First-principles data

We ran HSE06 hybrid DFT on Ra2HfO4 [I4/mmm] (carriers: holes) and found that its hole mass in HSE06 without spin-orbit coupling, in the lightest direction is 0.77 mₑ, its hole mass in HSE06 without spin-orbit coupling, in the heaviest direction is 1.93 mₑ, its assured density-of-states mass of the holes in HSE06 without spin-orbit coupling is 3.40 mₑ, its complexity factor of the holes in HSE06 without spin-orbit coupling is 4.3, its assured complexity factor of the holes in HSE06 without spin-orbit coupling is 4.3 and its least vertical distance from the holes' band to the next, near its edge, in HSE06 without spin-orbit coupling is 0.00 eV.
We ran r²SCAN+U on potassium yttrium oxide (KYO₂) [R3̄m, No. 166] and found that its density is 4.15 g/cm³.
When ordered CdSb₀.₇₅As₀.₂₅ [P2₁, No. 4] is calculated with r²SCAN+rVV10, the bulk modulus is 52 GPa.
We ran r2SCAN meta-GGA on LiHgTiNbO₆(010) [Pc, No. 7] and found that its surface energy is 0.74 J/m2.
When rubidium metatitanate (Rb₂TiO₃) [Cmce, No. 64] is calculated with HSE06 hybrid DFT (remark: with a line 81% as strong at 728 cm⁻¹), the strongest infrared line in HSE06 is 660 cm⁻¹.
When tungsten dioxide (WO₂) [Fm3̄m, No. 225] (temperature: 300, mass of: O, mass: 4.0) is calculated with Boltzmann equation in r²SCAN+U, with O's mass set to 4 (remark: without scattering by spins), the mean lattice thermal conductivity at 300 K by the Boltzmann equation in r2SCAN+U, with one element's mass changed is 102.53 W/(m K), the lattice thermal conductivity in its best direction at 300 K by the Boltzmann equation in r2SCAN+U, with one element's mass changed is 102.53 W/(m K), the lattice thermal conductivity in its worst direction at 300 K by the Boltzmann equation in r2SCAN+U, with one element's mass changed is 102.53 W/(m K), the ratio of the best direction's lattice thermal conductivity to the worst's at 300 K by the Boltzmann equation in r2SCAN+U, with one element's mass changed is 1.00, the mean lattice thermal conductivity with one isotope of each element at 300 K by the Boltzmann equation in r2SCAN+U, with one element's mass changed is 114.20 W/(m K) and the lattice thermal conductivity along a at 300 K by the Boltzmann equation in r2SCAN+U, with one element's mass changed is 102.53 W/(m K).
We ran r2SCAN meta-GGA on magnesium nickel oxide (MgNi₃O₆) [Cmmm, No. 65] and found that its volume is 9.1 Å³/atom.
We ran r2SCAN meta-GGA on silver indium aluminum telluride (AgIn₂AlTe₄) [P3m1, No. 156] and found that its net moment is 0.00 μB/atom.
When a (221) slab of tantalum indium antimonide (Ta₆InSb) [Pm3̄, No. 200] is calculated with r2SCAN meta-GGA, the surface energy is 2.10 J/m2.
We ran DFT-LDA on ordered U₂W₀.₅Mo₀.₅ [P6/mmm, No. 191] and found that its shear modulus is 102 GPa and its Young's modulus is 265 GPa.
When ordered K₀.₅Na₀.₅SbSeS [P1, No. 1] is calculated with r²SCAN+rVV10, the net moment is 0.00 μB/atom.
When SrAs [P-62m] is calculated with r²SCAN+rVV10, the lattice thermal conductivity along a at 300 K by the Boltzmann equation in r2SCAN is 4.42 W/(m K), the lattice thermal conductivity along b at 300 K by the Boltzmann equation in r2SCAN is 4.42 W/(m K), the lattice thermal conductivity along c at 300 K by the Boltzmann equation in r2SCAN is 4.53 W/(m K), the free path beyond which half of the heat is carried at 300 K by the Boltzmann equation in r2SCAN is 26.5 nm, the mean lattice thermal conductivity with one isotope of each element at 300 K by the Boltzmann equation in r2SCAN is 4.47 W/(m K) and the share of the heat-carrying phonons' scattering that is by four-phonon collisions at 300 K by the Boltzmann equation in r2SCAN is 7.2 %.
We ran strained cells' levels (r²SCAN, without spin-orbit coupling) on Ag₂SiTe₃ [Cc, No. 9] (temperature: 600, bands: hse06, carriers: holes, doping: 19) and found that its holes' deformation potential is 2.3 eV.
We ran r²SCAN+D4 on yttrium bismuth aluminum telluride (YBiAlTe₃) [P3̄m1, No. 164] and found that its bulk modulus is 23 GPa.
When Na2MgSn [P63/mmc] (temperature: 600, bands: hse06, carriers: holes, doping: 19) is calculated with r²SCAN's bands fitted to HSE06's (with spin-orbit coupling), the band gap of the bands used, in HSE06 with spin-orbit coupling is 0.12 eV.
We ran r²SCAN+rVV10 on barium cobalt fluoride (Ba₃Co₂F₁₂) [Pn3̄m, No. 224] and found that its net moment is 0.00 μB/atom.
We ran DFT (PBEsol) on intermetallic TiCuAl₄ [I4/mmm, No. 139] and found that its volume is 14.6 Å³/atom.
When intermetallic Fe₂Co₃Al [P3̄m1, No. 164] is calculated with r2SCAN meta-GGA, the largest atomic moment is 3.00 μB, the magnetisation is 1.71 T, the size of the spin polarisation at Fermi level is 100 % and the lead of parallel spins over the best other order is 142 meV per magnetic atom.
We ran r2SCAN meta-GGA on radium lanthanum zinc telluride (RaLa₂ZnTe₅) [I4/mcm, No. 140] and found that its volume is 34.2 Å³/atom.
When LiSr2AgB2S6 [P21/c] is calculated with r2SCAN meta-GGA, the volume is 21.9 Å³/atom.
We ran r2SCAN meta-GGA on hcp Ru [P63/mmc] and found that its net moment is 0.00 μB/atom.
When trifluorosulfonium tetrafluoroborate ((SF₃)(BF₄)) [Cmc2₁, No. 36] is calculated with r²SCAN+rVV10, the volume is 14.7 Å³/atom. Experimentally, (SF3)(BF4) (Pnma) has a volume of 13.77 Å³/atom (diffraction).
We ran r²SCAN+U on nickel(III) oxide (Ni₂O₃) [C2/m, No. 12] and found that its volume is 10.1 Å³/atom.
When a (111) slab of coesite (silica) is calculated with r2SCAN meta-GGA, the surface energy is 1.94 J/m2. Experimentally, SiO2 (phase not stated) has a mean surface energy of 0.3 J/m².